Calculations on WMoSi4 (space group P2) (+3% biaxial strain in the (001) plane) with HSE06 hybrid DFT yield a computed direct gap E$_g$,dir of 0.834 eV.
With r2SCAN meta-GGA, we obtain for Sr2LaTaAs4 (space group C2/m) (+1% uniaxial strain along [010], other dimensions held) a N(E) within ~0.2 eV of E$_F$ of 0.152 states/eV per atom.
Calculations on K1 Na1 Pt4 S3 Se3 (space group Cm, No. 8) ((001) biaxial strain, ε = -1.6%) with PET-OMAD-S+D3(BJ) (machine-learned potential) yield a cell volume per atom of 20.6 Å³ per atom.
Experiment gives Pd (Fm-3m) a shear modulus of 44.1 GPa (polycrystal, 293 K) and a Young's modulus of 121 GPa. Experiment gives Pd (fcc, Fm-3m) a Poisson's ratio of 0.39. Calculations on palladium (Pd) (space group Fd-3m, No. 227) with MEAM (force field) yield a G$_H$ of 84.66 GPa, a VRH-averaged elastic modulus E of 215.8 GPa, an elastic constant C$_{11}$ of 259.0 GPa, an elastic constant C$_{12}$ of 109.8 GPa, an elastic constant C$_{44}$ of 92.11 GPa and a ν (Hill average) of 0.275.
Calculations on Nb5N6 (space group P63/mcm) (+3% biaxial strain in the (0001) plane, other dimensions held) with MACE-MPA-0 (machine-learned potential) yield an elastic strain energy of 41.48 meV per atom and a direction-averaged in-plane stress σ$_{ip}$ (positive for tension) of 18.21 GPa.
Calculations on Cd3 Mg1 Te5 Zn1 (space group Cm, No. 8) (biaxially strained by +2% in the (001) plane, cell otherwise fixed) with SevenNet-l3i5 (machine-learned potential) yield an elastic strain energy of 6.598 meV per atom and a direction-averaged in-plane stress σ$_{ip}$ (positive for tension) of 1.457 GPa.
Experimentally, K2SiF6 (Fm-3m) has a formation enthalpy of -2956 kJ/mol (298 K). With DFT (PBEsol), we obtain for cubic potassium hexafluorosilicate (space group Fm-3m, No. 225) a heat of formation of -3.19 eV/atom.
In experiments on Fe4 Si2 Zr1 (P42/mnm), a = 6.992, c = 3.755 Å (tetragonal Fe4 Si2 Zr1-type, powder x-ray diffraction). Calculations on Fe4 Si2 Zr1 (space group P4$_2$/mnm, No. 136) with DFT (PBE) yield a unit cell dimension a of 6.905 Å and a unit-cell parameter c of 3.725 Å.
With PBE+U, we obtain for Na2 O8 V3 (space group P4bm, No. 100) a unit cell dimension a of 8.969 Å and a unit-cell parameter c of 5.142 Å.
With DFT (PBEsol), we obtain for VSnS4 (space group Cmmm) (at 1.5 GPa) a net magnetization of 0.17 μ_B/atom.
In experiments on As1 Mn1 Ru1 (P-62m), the volume is 14.76 Å³/atom (diffraction). Calculations on As1 Mn1 Ru1 (space group P-62m, No. 189) with DFT (PBEsol) yield a cell volume per atom of 14.3 Å³ per atom.
Calculations on TiMn2 (space group P63/mmc) (-0.75% biaxial strain in the (0001) plane) with rSCAN yield a computed bandgap energy of 0.00 eV.